Within LDA, TiMoCo6 (space group P-6m2) is found to have a density of electronic states g(E) within roughly 0.2 eV on either side of the Fermi level of 1.032 states/eV per atom.

NiCu (space group P4/nmm) was studied in r2SCAN, where its net magnetic moment μ equals 0.29 μB per atom.

tetragonal TiLuAl2O6 (space group P4/mmm) was studied in PBE, where its crystal density equals 6.351 g/cm^3, its average nearest-neighbor distance equals 1.977 Å, its cell length a equals 5.167 Å, its c equals 3.651 Å and its avg. NN distance at the Ti site (12 neighbors) equals 2.580 Å.

trigonal NbS2 (niobium disulphide) (space group P-3m1) was studied in GFN1-xTB (tight binding), where its lowest q = 0 optical phonon frequency ν_opt (minus sign if imaginary) equals 136.7 cm^-1.

cubic La2ScBiO6 (space group Fm-3m) was studied in r2SCAN (remark: doubtful: the gap is so narrow that the bands may be inverted), where its hole eff. mass (directional harmonic avg.) equals 0.601 m0.

Within PBEsol, β-quartz germania (space group P6_222) is found to have an effective mass of electrons of 0.39 m0.

monoclinic Pb3Si3N8 (space group C2) was studied in PBEsol, where its crystal density equals 7.510 g/cm^3, its average nearest-neighbor distance equals 1.820 Å, its cell length a equals 9.824 Å, its length of lattice vector b equals 7.190 Å, its c equals 6.804 Å and its lattice parameter β (conventional cell) equals 131.2 degrees.

Within rSCAN, W3MoSe8 (space group P-6m2) (on the lattice of W3MoS8) is found to have an effective mass of electrons of 0.37 m0.

orthorhombic KNaFeF4 (space group Amm2) was studied in PBEsol, where its formation energy equals -2.33 eV per atom.

hexagonal ErSi2 (erbium disilicide) (space group P6/mmm) ((0001)-plane biaxial strain: -3%) was studied in PBEsol, where its spin polarisation near the Fermi level equals -84.39 %, its largest local spin magnetic moment μ_spin equals 2.387 μ_B and its mean biaxial stress (tension positive) equals -7.918 GPa.

Within AM05, rhombohedral NbTiCN (space group R3m) is found to have a density of electronic states g(E) within roughly 0.2 eV on either side of the Fermi level of 0.338 states/eV per atom and an average band velocity magnitude at E_F of 6.335 10⁵ m/s.

Within r2SCAN, Ba2YbRuO6 (space group Fm-3m) (remark: 4f moments left out) is found to have a net magnetic moment μ of 0.30 μB per atom.

hexagonal WMoS2Te2 (space group P-6m2) was studied in LDA (remark: doubtful: the gap is so narrow that the bands may be crossed or inverted), where its calculated bandgap equals 0.02 eV.

Within r2SCAN, a two-dimensional (2D) nanosheet of MoS2 (molybdenum disulphide) is found to have an EA of 4.45 eV.

Within WC, BiTiO3 (space group Pm-3m) is found to have a density of electronic states g(E) within roughly 0.2 eV on either side of the Fermi level of 0.447 states/eV per atom.

tetragonal VNbC2 (space group P4/mmm) was studied in LDA, where its volume per atom equals 9.9 A^3/atom.

ScN (space group P63mc) (on the lattice of InN) was studied in PBE, where its calculated E_g^dir equals 2.852 eV. Experiment gives unstrained ScN (rock-salt, Fm-3m) a smallest direct gap of 2.1 eV.

Within r2SCAN, Pb3HfNb2O9 (space group Cmmm) (+2.4% biaxial strain in the (001) plane, other dimensions held) (remark: doubtful) is found to have a strain energy of 19.70 meV per atom.

Within r2SCAN, trigonal GeC (germanium carbide) (space group P3m1) is found to have a cell length a of 3.226 Å, a c of 26.42 Å, a crystal density of 5.903 g/cm^3, an average nearest-neighbor distance of 1.976 Å, a shortest Ge–neighbor distance in the first coordination shell of 1.976 Å and a d_max from Ge to its first coordination shell of 1.987 Å.

Within r²SCAN+D3(BJ), tetragonal NaSr2SiBr (space group P4mm) (remark: doubtful: it includes the strain energy of another functional's geometry) is found to have a formation energy of -0.81 eV per atom.

rhombohedral Sc5In2N7 (space group R-3m) was studied in r2SCAN, where its hole eff. mass (directional harmonic avg.) equals 0.418 m0.

tetragonal YSc2InAs4 (space group I4/mmm) was studied in r2SCAN, where its lowest q = 0 optical phonon frequency ν_opt (minus sign if imaginary) equals 26.35 cm^-1.

Within SCAN, rhombohedral ordered CoGe0.625Si0.375 (space group R3) (+2.25% shear, axes [0001] and [1-100]) is found to have a density of electronic states g(E) within roughly 0.4 eV on either side of the Fermi level of 0.437 states/eV per atom.

Within PET-MAD-S 1.6 (machine-learned potential), tetragonal ordered KCl0.8I0.2 (space group P4/mmm) is found to have a formation energy of -2.03 eV per atom.

tetragonal RbGaCuAs2 (space group P-4m2) (pressure: 8 GPa) was studied in WC (remark: doubtful), where its density of electronic states g(E) within roughly 0.2 eV on either side of the Fermi level equals 0.195 states/eV per atom.

Within PET-OMat-S (machine-learned potential), orthorhombic Co2PtAl (space group Pmmm) is found to have a K_0 of 173 GPa.

Within GFN1-xTB (tight binding), GeSi5 (space group P3m1) (-1% biaxial strain in the (0001) plane) is found to have a volume per atom of 22.0 A^3/atom.

monoclinic ordered SnS0.25Se0.75 (space group Pm) was studied in PBE0, where its calculated E_g^dir equals 1.903 eV. Measurements on SnS0.25Se0.75 (alloy, Pnma) find a band gap of 0.99 eV (77 K).

Within PBE, fcc iridium (space group Fm-3m) is found to have a volume per atom of 14.5 A^3/atom. As measured, it has a volume of 14.15 Å³/atom (diffraction).

lacunar spinel Mo4AlS8 (space group F-43m) was studied in r2SCAN (remark: doubtful: the smearing may have much effect on the result), where its largest local spin magnetic moment μ_spin equals 0.002 μ_B.

hexagonal CdHgAsF (space group P-6m2) was studied in PBE+D3, where its density of electronic states g(E) within roughly 0.2 eV on either side of the Fermi level equals 0.158 states/eV per atom and its average band velocity magnitude at E_F equals 5.973 10⁵ m/s.

monoclinic Hf2TiNiSi8 (space group Pm) was studied in PET-OMat-S (machine-learned potential), where its K_0 equals 110 GPa.